Cu2TeBr6 (space group R-3), +2.4% uniaxial strain along [1-100] by rVV10 -> cell volume per atom 28.8 A^3/atom
Zn2ScSbO6 (space group R3) by MACE-MPA-0 (machine-learned potential) -> cell volume per atom 11.5 A^3/atom
Zn2Cd4S3Se3 (space group P3m1) by Stillinger-Weber (force field) -> cell volume per atom 24.5 A^3/atom
SnNi3Ge2 (space group P6/mmm) by r2SCAN meta-GGA -> cell volume per atom 14.8 A^3/atom
rock-salt KF, +0.8% biaxial strain in the (111) plane by PET-OMAD-S (machine-learned potential) -> cell volume per atom 18.9 A^3/atom [lab value: unstrained KF (Fm-3m): volume = 19.11 Å³/atom (diffraction)]
Cr4NbHf (space group F-43m), -1.5% biaxial strain in the (110) plane by HSE06 hybrid DFT -> cell volume per atom 13.8 A^3/atom
Pd2SiGeS8 (space group P-1) by SCAN+rVV10 -> cell volume per atom 18.9 A^3/atom
Mg2NaRbSb2 (space group P4mm) by r2SCAN meta-GGA -> cell volume per atom 32.1 A^3/atom
AlPdSrBa (space group R3m) by rev-vdW-DF2 -> cell volume per atom 35.5 A^3/atom
VAlO4 (space group F-43m), -1% biaxial strain in the (001) plane by BLYP+U -> cell volume per atom 21.6 A^3/atom
Al4Se3Po2 (space group C2/m) by r²SCAN+SOC -> cell volume per atom 24.0 A^3/atom
Si7C (space group Pmm2) by mBEEF -> cell volume per atom 17.1 A^3/atom
ZnBa2F6 (space group P-3m1) by DFT (PBEsol) -> cell volume per atom 14.2 A^3/atom
Pt2Ir (space group P-3m1) by r2SCAN meta-GGA -> cell volume per atom 15.0 A^3/atom
ZrTiCo2Cu2In2 (space group P-4m2) by PET-MAD-S 1.6 (machine-learned potential) -> cell volume per atom 15.0 A^3/atom
RhSn (space group P63/mmc) by HSE06 hybrid DFT -> cell volume per atom 18.8 A^3/atom [lab value: RhSn (P213): volume = 16.92 Å³/atom (diffraction)]
Cr2TaN (space group Cmmm) by HSE06 hybrid DFT -> cell volume per atom 11.3 A^3/atom
LaHTeSe (space group Pm) by MS1 -> cell volume per atom 27.9 A^3/atom
Sn2Ca6NF (space group Fm-3m) by r2SCAN meta-GGA -> cell volume per atom 23.4 A^3/atom
PdNiBi (space group P-62m) by optPBE-vdW -> cell volume per atom 18.5 A^3/atom
ScTaN2O (space group Pmc21) by MACE-MPA-0 (machine-learned potential) -> cell volume per atom 12.3 A^3/atom
TaRbF3 (space group Pm-3m), -0.75% biaxial strain in the (001) plane by r2SCAN meta-GGA -> cell volume per atom 15.9 A^3/atom
InGa3As3N (space group Pm), +1.2% uniaxial strain along [001] by DFT (PBEsol) -> cell volume per atom 20.7 A^3/atom
SnSi5 (space group I-4m2) by GFN1-xTB (tight binding) -> cell volume per atom 23.4 A^3/atom